According to HSE06@PBE, NbTaLi2O6 (Pmm2, orthorhombic) has a calculated band gap of 3.85 eV.
According to WC, Ni3CoGeSi3 (Pm, monoclinic) ((010) in-plane biaxial strain of +2%) has a calculated band gap of 0.00 eV.
According to LDA, GaB2N2P (Amm2) has a calculated band gap of 0.85 eV.
At the PBE0 level, CsRbGe2I6 (Pm) shows a calculated band gap of 3.52 eV.
At the PBE0@PBE level, La2YAl3O9 (Cmmm) shows a calculated band gap of 5.70 eV.
In experiments on Ba2ZrTiO6 (alloy, Pm-3m), the band gap is 3.3 eV (diffuse reflectance). At the HSE06 level, Ba2ZrTiO6 (Pmm2) shows a calculated band gap of 3.89 eV.
At the GW (G0W0 from PBE) level, AlGa2P2As (P3m1, trigonal) (under uniaxial strain of +1% in the [1-100] direction) shows a calculated band gap of 1.97 eV.
At the PBE level, TiSiC2 (Pm, monoclinic) shows a calculated band gap of 1.20 eV.
At the HSE06@PBE level, ordered W0.25Mo0.75Se2 (Pmm2, orthorhombic) ((010) in-plane biaxial strain of +0.75%) shows a calculated band gap of 1.30 eV.
According to r2SCAN, SnPbP2 (R3m, rhombohedral) has a calculated band gap of 0.65 eV.
Measurements on unstrained Ge2Sb2Te5 (alloy, P-3m1) find an optical gap of 0.57 eV (optical measurement). At the PBEsol level, Ge2Sb2Te5 (GST-225) (Cm, monoclinic) (under uniaxial strain of -3% in the [001] direction) shows a calculated band gap of 0.00 eV.
According to PBEsol, CaSrHf2O6 (P4/mmm) has a calculated band gap of 3.66 eV.
When unstrained SiO2 (quartz, P3121) is measured, the band gap is 9.0 eV (approximate). According to PBEsol, low quartz (silicon dioxide) (under uniaxial strain of +3% in the [0001] direction) has a calculated band gap of 5.66 eV.
At the HSE06 level, KS (dipotassium disulfide) (P6_3/mmc, hexagonal) shows a calculated band gap of 2.71 eV.
At the RPBE level, ReMo2TiS8 (P3m1, trigonal) ((0001) in-plane biaxial strain of +3%) shows a calculated band gap of 0.00 eV.
Experimentally, Th2Au (I4/mcm) has a band gap of 0 eV (a metal, no gap). At the optB86b-vdW level, Th2Au (I4/mcm) shows a calculated band gap of 0.00 eV.